Computed values

Within r2SCAN+U, CoPtF6 (R-3) is found to have a volume of 12.3 Å³ per atom. In the lab, it shows a volume of 12.46 Å³/atom (diffraction).
monoclinic AgCd2InS4 (Cm, no. 8) was studied in r2SCAN+rVV10, where its bulk modulus equals 59 GPa.
Within DFT (r2SCAN), a (10-10) slab of hexagonal Ti2MnFe3 (P63/mmc, no. 194) is found to have a surface energy of 2.52 J/m².
Within DFT (r2SCAN), a (10-13) slab of hexagonal Ni2Ge (P63/mmc, no. 194) (no spin) is found to have a surface energy of 1.57 J/m².
Within DFT (r2SCAN), orthorhombic TiV2C2 (Immm, no. 71) is found to have a volume of 11.1 Å³ per atom.
triclinic Mg4TiN4 (P-1, no. 2) was studied in G0W0 with the Bethe-Salpeter equation (from r2SCAN), where its energy of the lowest direct exciton by G0W0 and the Bethe-Salpeter equation equals 2.96 eV and its calculated binding energy of the exciton that the optical gap counts equals 0.21 eV.
MgSn2O5 (C2/c) was studied in the RPA on formation and cohesion (on r2SCAN's orbitals), where its cohesive energy by the RPA equals 4.71 eV per atom.
O'3-NaNiO2 (C2/m) was studied in r2SCAN+U, where its density equals 4.80 g/cm³ and its energy above competing phases equals -28 meV/atom. Experiment gives it a density of 4.72 g/cm³ (monoclinic low-temperature form).